With r2SCAN, Reuss's bound at 300 K, we obtain for tetragonal BaEuF₄ (I4₁/amd) a r2SCAN Reuss-averaged bulk modulus at 300 K of 63.1 GPa.
With r2SCAN, Reuss's bound at 300 K, we obtain for TbB12 (Fm-3m) a r2SCAN Reuss-averaged bulk modulus at 300 K of 216.0 GPa.
With r2SCAN, Reuss's bound at 300 K, we obtain for ZrSnO4 (Cmmm) a r2SCAN Reuss-averaged bulk modulus at 300 K of 199.8 GPa.
Calculations on orthorhombic Ca₃(BO₃)₂ (Pnnm) with r2SCAN, Reuss's bound at 300 K yield a r2SCAN Reuss-averaged bulk modulus at 300 K of 96.3 GPa.
Experiment gives YAsO4 (zircon, I41/amd) a bulk modulus of 142 GPa (powder, 300 K, high-pressure XRD). With r2SCAN, Reuss's bound at 300 K, we obtain for monoclinic YAsO₄ (P2₁/c) a r2SCAN Reuss-averaged bulk modulus at 300 K of 116.6 GPa.
With r2SCAN+rVV10, Reuss's bound at 300 K, we obtain for MgTe (F-43m) a r2SCAN Reuss-averaged bulk modulus at 300 K of 37.8 GPa.
Calculations on Be6Ge2SiO12 (P-1) with r2SCAN, Reuss's bound at 300 K yield a r2SCAN Reuss-averaged bulk modulus at 300 K of 172.9 GPa.
With r2SCAN, Reuss's bound at 300 K, we obtain for orthorhombic NbCu₃ (Cmcm) a r2SCAN Reuss-averaged bulk modulus at 300 K of 165.0 GPa.
With r2SCAN, Reuss's bound at 300 K, we obtain for rhombohedral ZnCo₂O₄ (R3m) a r2SCAN Reuss-averaged bulk modulus at 300 K of 202.3 GPa.
With r2SCAN, Reuss's bound at 300 K, we obtain for FeSi-type RuSi (P213) a r2SCAN Reuss-averaged bulk modulus at 300 K of 215.5 GPa.
Calculations on tetragonal CdMn₄S₅ (I4/m) with r2SCAN, Reuss's bound at 300 K yield a r2SCAN Reuss-averaged bulk modulus at 300 K of 79.3 GPa.
Calculations on tetragonal BaLa₂O₂F₄ (I4/mmm) with r2SCAN, Reuss's bound at 300 K yield a r2SCAN Reuss-averaged bulk modulus at 300 K of 89.2 GPa.
Calculations on rhombohedral YOF with r2SCAN, Reuss's bound at 300 K yield a r2SCAN Reuss-averaged bulk modulus at 300 K of 137.9 GPa.
In experiments on MgAl2O4 (spinel, Fd-3m), the bulk modulus is 202 GPa. Calculations on rhombohedral MgAl₂O₄ (R-3) with r2SCAN, Reuss's bound at 300 K yield a r2SCAN Reuss-averaged bulk modulus at 300 K of 136.4 GPa.
Calculations on Cd4BeS5 (I-4) with r2SCAN, Reuss's bound at 300 K yield a r2SCAN Reuss-averaged bulk modulus at 300 K of 64.5 GPa.
Calculations on cubic Si₇C (P-43m) with r2SCAN, Reuss's bound at 300 K yield a r2SCAN Reuss-averaged bulk modulus at 300 K of 110.2 GPa.
Measurements on Be2SiO4 (phenakite, R-3) find a bulk modulus of 201 GPa (high-pressure diffraction). Calculations on Be2SiO4 (Pmn21) with r2SCAN, Reuss's bound at 300 K yield a r2SCAN Reuss-averaged bulk modulus at 300 K of 132.2 GPa.
With r2SCAN, Reuss's bound at 300 K, we obtain for La2NiIr3 (R-3m) a r2SCAN Reuss-averaged bulk modulus at 300 K of 159.9 GPa.
With r2SCAN, Reuss's bound at 300 K, we obtain for trigonal Li₃Cu₂Zn₄ (P-3m1) a r2SCAN Reuss-averaged bulk modulus at 300 K of 65.6 GPa.
With r2SCAN, Reuss's bound at 300 K, we obtain for L12 Ni3Sn (Pm-3m) a r2SCAN Reuss-averaged bulk modulus at 300 K of 176.7 GPa.
Calculations on rhombohedral Y₃RuO₆ (R-3) with r2SCAN, Reuss's bound at 300 K yield a r2SCAN Reuss-averaged bulk modulus at 300 K of 159.4 GPa.
With r2SCAN, Reuss's bound at 300 K, we obtain for sodalite-type Ca₄Al₆O₁₃ a r2SCAN Reuss-averaged bulk modulus at 300 K of 98.6 GPa.
Calculations on ZrSn2O6 (Cmmm) with r2SCAN, Reuss's bound at 300 K yield a r2SCAN Reuss-averaged bulk modulus at 300 K of 198.7 GPa.
Calculations on rhombohedral AuScO₂ (R-3m) with r2SCAN, Reuss's bound at 300 K yield a r2SCAN Reuss-averaged bulk modulus at 300 K of 137.9 GPa.